Simulation summary

In3Al2P3As2 [R3m, rhombohedral] by PBEsol => hole effective mass m_h* harmonically averaged over directions 0.146 mₑ
cesium aluminate (CsAlO2) [I4_1/amd, tetragonal], germanium dopant on an aluminum site, -1% (001) epitaxial strain, dopant fraction 1/8 by PET-OMat-S (machine-learned potential) => ΔE_sub 4.29 eV
MnRuAs [P-62m] by SevenNet-l3i5 (machine-learned potential) => average volume per atom 14.9 A^3/atom; vs lab value: volume = 14.76 Å³/atom (diffraction)
ordered ZnSe0.5S0.5 [P-4m2, tetragonal] by PBEsol => average volume per atom 20.7 A^3/atom